DFT results

BaSrPrNbO6 (P-1) | HSE06 hybrid DFT (remark: 4f levels left out) | calculated E_gap: 4.7 eV
Sr3AlHO4 (I4/mcm) | HSE06 hybrid DFT | calculated E_gap: 6.0 eV
RuW7S16 (Amm2) | HSE06+D3 | calculated E_gap: 1.1 eV
ordered W0.125Mo0.875F6 (Im-3m) | HSE06+D3 | calculated E_gap: 6.3 eV
La3SnN (Pm-3m) | r2SCAN meta-GGA | calculated E_gap: 0.0 eV
NaAsS2 (P21/c) | r2SCANh | calculated E_gap: 2.0 eV [measured: band gap = 2.23 eV]
SrSc2O4 (Cmcm) | HSE06 hybrid DFT | calculated E_gap: 4.5 eV
Zn2Si2AsP3 (C2) | HSE06 hybrid DFT | calculated E_gap: 1.9 eV